We ran hybrid DFT (HSE06) on M-YTaO4 in C2/c and found that its volume is 12.2 Å³ per atom. Experimentally, YTaO4 (P2/c) has a volume of 12.21 Å³/atom (diffraction).

When SnMgSe₂ in R3̄m, #166 is calculated with DFT (r2SCAN), the volume is 24.2 Å³ per atom.

We ran rev-vdW-DF2 on PMCA copper zinc tin sulfide and found that its volume is 20.1 Å³ per atom. Measurements on Cu2ZnSnS4 (I-4) find a volume of 20.02 Å³/atom (293 K, diffraction).

When AlGa₅In₂P₈ in P3m1, #156 is calculated with DFT-PBEsol, the volume is 21.4 Å³ per atom.

We ran hybrid DFT (HSE06) on GeSi8C in R3m (+1% biaxial strain in the (10-10) plane) and found that its volume is 18.6 Å³ per atom.

We ran MACE-MPA-0 (machine-learned potential) on CsRbHOCl in P1 and found that its volume is 28.8 Å³ per atom.

We ran DFT (LDA) on MoSi2-type AlAu₂ ((001) in-plane biaxial strain of +1%) and found that its volume is 16.0 Å³ per atom.

When FePb₂O₂F₂ in I4/mmm, #139 is calculated with PET-OMat-S (machine-learned potential), the volume is 16.2 Å³ per atom.

We ran BEEF-vdW on wurtzite CdSe in P63mc (-1% biaxial strain in the (10-10) plane) and found that its volume is 30.3 Å³ per atom. Measurements on unstrained CdSe (P63mc) find a volume of 28.05 Å³/atom (diffraction).

When ZnLi₄N₂ in R3̄m, #166 is calculated with r2SCAN+D3(BJ), the volume is 10.1 Å³ per atom.

We ran DFT (LDA) on delafossite AgInO2 in R-3m (-1% uniaxial strain along [11-20]) and found that its volume is 14.3 Å³ per atom. In the lab, unstrained AgInO2 (R-3m) shows a volume of 14.63 Å³/atom (diffraction).

We ran PET-MAD-S 1.6+D3(BJ) (machine-learned potential) on Rb₂GeCl₂Br₄ in C2/m, #12 (remark: doubtful) and found that its volume is 29.6 Å³ per atom.

When Rh2Ni in Immm is calculated with vdW-DF-cx, the volume is 12.7 Å³ per atom.

When CrCuSrAs₂ in F222, #22 is calculated with DFT-PBEsol, the volume is 19.4 Å³ per atom.

When CdC₂N₂Se₂ in C2/c, #15 is calculated with DFT (r2SCAN), the volume is 20.9 Å³ per atom.

When Tl₃CuP₂Te₂ in P4̄m2, #115 is calculated with DFT (r2SCAN), the volume is 29.6 Å³ per atom.

We ran DFT-PBEsol on NbNi2Sn in Fm-3m and found that its volume is 14.3 Å³ per atom. When it is measured, the volume is 14.58 Å³/atom (diffraction).

When Ag2ZnGeS4 in I-42m is calculated with hybrid DFT (HSE06), the volume is 21.8 Å³ per atom.

When ZnRhNb in I4mm, #107 is calculated with PET-OMat-S (machine-learned potential), the volume is 15.5 Å³ per atom.

We ran DFT (r2SCAN) on Rh₃W in P6₃/mmc, #194 and found that its volume is 14.0 Å³ per atom. In experiments on it, the volume is 14.00 Å³/atom (diffraction).

When Na₂K₂CsH₅ in C2/m, #12 is calculated with DFT (r2SCAN), the volume is 21.9 Å³ per atom.

When FeRuTiGe in F4̄3m, #216 (uniaxial [001] strain of +3%) is calculated with DFT (r2SCAN), the volume is 13.1 Å³ per atom.

We ran SOGGA11 on RhSc₄Mg₃ in P4/mmm, #123 and found that its volume is 23.1 Å³ per atom.

We ran DFT (r2SCAN) on NbSiAs in P4/nmm, #129 ((110) in-plane biaxial strain of -1%) and found that its volume is 15.9 Å³ per atom. Experimentally, unstrained NbSiAs (P4/nmm) has a volume of 16.04 Å³/atom (diffraction).

We ran DFT-PBEsol on Au₂ScYGe₂ in P3m1, #156 ((0001) in-plane biaxial strain of +0.8%) and found that its volume is 19.4 Å³ per atom.

When AlCrSe₃ in Cmc2₁, #36 is calculated with rVV10, the volume is 23.0 Å³ per atom.

We ran SOGGA on PdRb₂F₅ in P4/mmm, #123 and found that its volume is 19.0 Å³ per atom.

We ran HISS on ZnHg₃MgTe₅ in R3m, #160 (uniaxial [112̄0] strain of +2.4%) and found that its volume is 33.4 Å³ per atom.

We ran HISS on In₇P₂As₅ in R3m, #160 and found that its volume is 27.1 Å³ per atom.

When ScAs3Se6 in R3m is calculated with PET-OMAD-S+D3(BJ) (machine-learned potential), the volume is 21.4 Å³ per atom.

When Sn2CGe in P3m1 is calculated with PET-MAD-S 1.6 (machine-learned potential), the volume is 21.8 Å³ per atom.

We ran hybrid DFT (HSE06) on AlWO₄ in Cmmm, #65 (uniaxial [001] strain of -3%) and found that its volume is 9.7 Å³ per atom. Measurements on unstrained AlWO4 (C2/m) find a volume of 9.78 Å³/atom (diffraction).